antifluorite lithium sulfide
functional: LDA
volume per atom: 14 Å3/atom
experimental value: volume 15.62 Å³/atom (diffraction)

cubic carbon [Fd-3m], +1.6% (001) biaxial strain, out-of-plane dimension fixed
functional: GGA-PBEsol
me*: 0.40 m₀
experimental value: unstrained C (diamond, Fd-3m): electron mass 0.386 m_e (single crystal, conductivity, time-resolved cyclotron resonance)